{"formula": "ordered Al2Se2Te0.5S0.5", "sg": "Pmm2, orthorhombic", "case": "+3% biaxial strain in the (100) plane", "xc": "DFT-HSE06", "computed electronic band gap [eV]": 3.03}
{"formula": "Co1 Si1 Ti1", "sg": "P-62m, hexagonal", "xc": "TM", "computed electronic band gap [eV]": 0.00}
{"formula": "Ag3 S4 Ti1 Tl1", "sg": "P-43m, cubic", "xc": "BLYP", "heat of formation [eV per atom]": -0.70}
{"formula": "Ca1 Cd1 H1 P1", "sg": "P6_3mc, hexagonal", "case": "+1% biaxial strain in the (0001) plane", "xc": "DFT-PBEsol", "average volume per atom [A^3/atom]": 18.6}
{"formula": "FeCoSn", "sg": "P63/mmc", "xc": "DFT-PBEsol", "average volume per atom [A^3/atom]": 13.7}
{"formula": "Ca1 Gd1 S1 Se1", "sg": "P4mm, tetragonal", "xc": "SevenNet-0 (machine-learned potential)", "remark": "not the ground state", "bulk modulus B_0 [GPa]": 61}
{"formula": "Pb3 Se4 Sn1", "sg": "I-42m, tetragonal", "xc": "DFT-r2SCAN", "average volume per atom [A^3/atom]": 32.0}
{"formula": "CaPdBN", "sg": "P4/nmm", "case": "+1% biaxial strain in the (110) plane", "xc": "DFT-r2SCAN", "average volume per atom [A^3/atom]": 13.7}
{"formula": "InCoS2", "sg": "R-3m", "xc": "RPA@r2SCAN", "remark": "doubtful: it includes the strain energy of another functional's geometry", "heat of formation [eV per atom]": -0.42}
{"formula": "Al1 Cu4 Ni2", "sg": "R3m, rhombohedral", "case": "-1.6% biaxial strain in the (0001) plane", "xc": "HSE03", "net magnetization [μ_B/atom]": 0.17}
{"formula": "SnGe2SiO8", "sg": "P-4", "xc": "DFT-r2SCAN", "strong-absorption onset (α = 10 μm⁻¹) [eV]": 4.696, "reflectivity R(λ = 589 nm) [%]": 5.960, "optical constant n at 589 nm": 1.646, "absorption index k at 589 nm": 0.000, "optical constant n at 193 nm": 1.570, "absorption index k at 193 nm": 0.133}
{"formula": "Ag2InF5", "sg": "Cmcm", "case": "+1% biaxial strain in the (010) plane, other dimensions held", "xc": "GW (G0W0@HSE06)", "computed electronic band gap [eV]": 4.63}
{"formula": "Ag2 Cu1 Ni1 O4", "sg": "P2/m, monoclinic", "case": "+0.5% biaxial strain in the (001) plane", "xc": "DFT-r2SCAN", "density of states within about 0.2 eV of the Fermi energy [states/eV per atom]": 0.286, "spin polarization near the Fermi level [%]": 6.39, "largest atomic spin magnetic moment [Bohr magnetons]": 0.861, "E_strain [meV atom⁻¹]": 0.379, "average in-plane normal stress (+ tensile, − compressive) [GPa]": 1.345}
{"formula": "Al1 Ga1 S4 Zn1", "sg": "I-4, tetragonal", "case": "+2.4% biaxial strain in the (001) plane", "xc": "MACE-MPA-0 (machine-learned potential)", "average volume per atom [A^3/atom]": 22.1}
{"formula": "Mo1 Nb2 P5 Ta2", "sg": "P-6m2, hexagonal", "case": "P-6m2 order with 20% unlike pairs", "xc": "PET-OMAD-S (machine-learned potential)", "elastic constant C44 [GPa]": 178.1, "maximum phonon frequency at Γ (simulation cell) [cm⁻¹]": 405.4, "total energy minus that of the P-6m2 configuration in which 13% of pairs are unlike [meV atom⁻¹]": -2.742, "Voigt-Reuss-Hill Poisson ratio ν_VRH": 0.263, "polycrystalline longitudinal elastic wave velocity v_l [km s⁻¹]": 6.182, "v_t (polycrystal) [km s⁻¹]": 3.506}
{"formula": "thiourea phase V (CH4N2S)", "case": "+1.2% uniaxial strain along [001]", "xc": "HSE06+D3", "remark": "doubtful: the cell may not be fully relaxed", "cell length c [Å]": 5.548, "average transverse strain [%]": -0.103, "measured": "CH4N2S (Pnma): a = 7.657, b = 8.588, c = 5.485 Å (diffraction, on the paper's own axes)"}
{"formula": "CuCN", "sg": "P6mm", "case": "on the lattice of AuCN", "xc": "DD-RSH-CAM", "computed electronic band gap [eV]": 4.59}
{"formula": "CsAuTeSe2", "sg": "C2/c", "xc": "DFT-r2SCAN", "computed electronic band gap [eV]": 1.32}
{"formula": "C30H18", "sg": "P2_1/c, monoclinic", "case": "at 2 GPa", "xc": "PBE0-1/3", "computed electronic band gap [eV]": 4.23}
{"formula": "S4 Se2 Sn2 Zr1", "sg": "Cm, monoclinic", "case": "+1.6% uniaxial strain along [010]", "xc": "TASK", "electron effective mass [m_e]": 0.77}
{"formula": "O5 Se1 Sn1", "sg": "C2/c, monoclinic", "case": "at 6 GPa", "xc": "LAK", "hole conductivity effective mass (directional harmonic mean) [m_e]": 2.854, "median ħω of optical transitions [eV]": 10.06}
{"formula": "C8H18As2O4", "sg": "C2/m", "case": "at 1 GPa", "xc": "rVV10", "average volume per atom [A^3/atom]": 9.7}
{"formula": "Au1 O2 Sr1", "sg": "P4/mmm, tetragonal", "xc": "DFT-PBEsol", "elastic constant C33 [GPa]": 131.5, "elastic constant C44 [GPa]": 25.78, "Voigt-Reuss-Hill Poisson ratio ν_VRH": 0.315, "polycrystalline longitudinal elastic wave velocity v_l [km s⁻¹]": 4.452, "v_t (polycrystal) [km s⁻¹]": 2.314, "Θ_D (elastic) [K]": 313.7}
{"formula": "ordered Hf0.5Zr0.5C", "sg": "P3m1, trigonal", "xc": "DFT-r2SCAN", "density of states within about 0.4 eV of the Fermi energy [states/eV per atom]": 0.162, "energy difference ΔE with respect to the P63/mmc ordered configuration [meV atom⁻¹]": 13.14}
{"formula": "Co1 Hf1 Mn1 Pt1", "sg": "Pmmm, orthorhombic", "xc": "DFT-r2SCAN", "remark": "doubtful: it relaxed to a cell whose proportions differ from the given one's by over 8%", "heat of formation [eV per atom]": -0.61}
{"formula": "B2 Ga4 P5 Sb1", "sg": "P3m1, trigonal", "xc": "DFT-HSE06", "remark": "doubtful: it includes the strain energy of another functional's geometry", "heat of formation [eV per atom]": -0.12}
{"formula": "Co2 Mo3 Nb4", "sg": "P-3m1, trigonal", "xc": "DFT-PBEsol", "net magnetization [μ_B/atom]": 0.21}
{"formula": "Ga1 Ge1 V2", "sg": "P6_3/mmc, hexagonal", "xc": "DFT-HSE06", "computed electronic band gap [eV]": 0.00}
{"formula": "Cs1 O3 Rb1 Sn2", "sg": "R-3m, rhombohedral", "xc": "DFT-PBEsol", "elastic constant C13 [GPa]": 4.27, "elastic constant C33 [GPa]": 33.51, "elastic constant C44 [GPa]": 13.38, "Voigt-Reuss-Hill Poisson ratio ν_VRH": 0.185, "polycrystalline longitudinal elastic wave velocity v_l [km s⁻¹]": 3.239, "v_t (polycrystal) [km s⁻¹]": 2.014}
{"formula": "Mo2 N1 O5 Sr2", "sg": "P4/mmm, tetragonal", "xc": "vdW-DF3-opt1", "density of states within about 0.2 eV of the Fermi energy [states/eV per atom]": 0.242}
{"formula": "demicheleite-(Br) (BiSBr)", "xc": "PET-MAD-S 1.6+D3(BJ) (machine-learned potential)", "average volume per atom [A^3/atom]": 27.5, "measured": "volume 26.00 Å³/atom (diffraction)"}
{"formula": "ordered Sn0.3Ge0.4Si0.3", "sg": "Imm2, orthorhombic", "xc": "N12", "remark": "doubtful: it includes the strain energy of another functional's geometry", "heat of formation [eV per atom]": 0.11}